Simulation summary

PET-MAD-S 1.6 (machine-learned potential) gives the (11-20) surface of In3AlP4 in P3m1 (6.1 Å film) a surface energy of 0.74 J m-2. GGA-PBEsol gives Cd at the Ca position (CdCa) in calcium copper phosphide (Ca<sub>2</sub>Cu<sub>6</sub>P<sub>5</sub>) in Fmmm (site fraction 1/4) (remark: doubtful: it relaxed to a cell whose proportions differ from the given one's by over 8%) a ΔE<sub>sub</sub> of 3.39 eV. GGA-PBEsol predicts that the (111) surface of AuCu3-type YSn3 in Pm-3m (13.4 Å film) has a surface energy of 0.55 J m-2. r2SCAN+D3(BJ) gives the neutral S vacancy (VS) (site 1 of 4) in molybdenum tin sulfide (Mo<sub>3</sub>SnS<sub>8</sub>) in P-6m2 (36-atom simulation cell) an average DOS within approximately ±0.4 eV of the Fermi level of 0.124 states/eV per atom. GGA-PBEsol predicts that ordered Al<sub>0.25</sub>Ga<sub>0.75</sub>P<sub>0.25</sub>As<sub>0.5</sub>Sb<sub>0.25</sub> in P1 has a cell parameter a of 4.050 Å, a unit-cell parameter b of 7.004 Å and a cell length c of 7.005 Å. GGA-PBEsol predicts that S substituting for N (site 1 of 5) in YSc3AlN5 in R3m (1 in 15) (remark: doubtful: it includes the strain energy of another functional's geometry) has a ΔE<sub>sub</sub> of 1.14 eV. GGA-PBE predicts that a neutral O interstitial in CsYO2 in P63/mmc (32-atom cell, from the pure elements) (remark: doubtful: it includes the strain energy of another functional's geometry) has a formation energy of 1.07 eV. PBE+D3(BJ) gives niobium disulphide in P6<sub>3</sub>/mmc (remark: doubtful) an average DOS within approximately ±0.4 eV of the Fermi level of 0.682 states/eV per atom. SevenNet-0 (machine-learned potential) gives neutral O at an interstitial site (O<sub>i</sub>) in Hf<sub>5</sub>CN<sub>4</sub> in R-3m (30-atom supercell, elemental reference states) a formation energy of -1.47 eV. GGA-PBE predicts that a 2D slab of LaOBiS<sub>2</sub> has a hole effective mass (harmonic mean over directions) of 0.113 m_e. GGA-PBEsol predicts that In at the Cd position (InCd) in cadmium germanium phosphide chalcopyrite (doped with 12.5% indium) has a computed largest spacing between adjacent energy levels near the Fermi level of 0.644 eV and a computed gap between the highest occupied and lowest unoccupied levels of 0.000 eV. Experimentally, CdGeP2 (chalcopyrite, I-42d) has a band gap of 1.72 eV (300 K, direct, undoped). rev-vdW-DF2 predicts that a 2D slab of CdCl2-type cobalt dichloride (layer count 2) has a largest single-site spin moment (m<sub>max</sub>) of 2.482 μB. r²SCAN gives the (11-20) ordered HgS<sub>0.5</sub>Se<sub>0.5</sub> surface in P3m1 (thickness t = 8.5 Å) an E<sub>vac</sub> − E<sub>VBM</sub> of 5.75 eV. HSE06@PBE gives the (110) cadmium tin phosphide chalcopyrite surface (thickness t = 6.3 Å) a computed lowest direct bandgap of 1.287 eV. When bulk CdSnP2 (chalcopyrite, I-42d) is measured, the band gap is 1.17 eV (direct, lowest interband transition A). GGA-PBEsol predicts that the (10-10) tungsten mononitride surface in P6<sub>3</sub>mc (thickness t = 7.5 Å) has a mean distance to the closest neighbouring atom of 1.968 Å, a film thickness (nucleus to nucleus) of 5.910 Å and a shortest nearest-neighbor distance of 1.912 Å. PET-MAD-S 1.6+D3(BJ) (machine-learned potential) gives ordered Mg<sub>0.5</sub>Zn<sub>0.5</sub>Cl<sub>2</sub> in P2/m (remark: without LO-TO splitting) a maximum zone-center phonon frequency (no LO-TO splitting) of 334 1/cm. GGA-PBE predicts that the neutral N vacancy (VN) (next to 2 Al, 2 In and 2 Sc) in ordered Sc<sub>0.4</sub>In<sub>0.2</sub>Al<sub>0.4</sub>N in Cm (30-atom supercell, elemental reference states) has a formation energy of 2.65 eV. revPBE gives the (110) rutile hafnium dioxide surface in P4<sub>2</sub>/mnm (thickness t = 10.4 Å) (remark: doubtful: it includes the strain energy of another functional's geometry) a surface energy of 1.00 J m-2. r²SCAN predicts that the neutral O vacancy (VO) (next to 2 Ta and 1 Y) in yttrium scandium tantalum oxide (YScTa<sub>2</sub>O<sub>8</sub>) in P2 (24-atom simulation cell) has a mean outward displacement of first-shell atoms from the defect site of -0.045 Å and a largest atomic shift in the host crystal of 0.108 Å. r²SCAN predicts that Si at the N position (SiN) (site 2 of 3) in gallium aluminum nitride (GaAl<sub>5</sub>N<sub>6</sub>) in P31m (site fraction 1/18) has a cell parameter a of 5.474 Å, a cell length c of 5.122 Å, an average distance from the impurity site to the 4 nearest atoms of 2.249 Å and a relative change in mean atomic volume of 4.911 %. LAK gives the neutral N vacancy (VN) (site 1 of 2) in Li<sub>16</sub>Nb<sub>2</sub>N<sub>8</sub>O in R-3 (27-atom simulation cell) a largest single-site spin moment (m<sub>max</sub>) of 0.417 μB. WC gives a sheet of Al6Te3SeS2 (remark: doubtful) an E<sub>vac</sub> − E<sub>VBM</sub> of 4.97 eV. GGA-PBE gives monoclinic tricobalt tetraselenide a cell parameter a of 11.84 Å, a unit-cell parameter b of 3.553 Å, a cell length c of 6.144 Å, a crystal density of 7.242 g/cm³, a mean distance to the closest neighbouring atom of 2.380 Å and a cell angle beta (conventional cell) of 119.0 degrees. In the lab, it shows a = 12.1, b = 3.57, c = 6.18 Å (powder, diffraction, on the paper's own axes). In the lab, Co3Se4 (bornhardtite, Fd-3m) shows a density of 6.17 g/cm³. GGA-PBE predicts that the (100) ordered Ga<sub>0.8</sub>Al<sub>0.2</sub>P surface in I-4 (thickness t = 4.4 Å) has a mean distance to the closest neighbouring atom of 2.349 Å, a film thickness (nucleus to nucleus) of 3.300 Å and a shortest nearest-neighbor distance of 2.242 Å.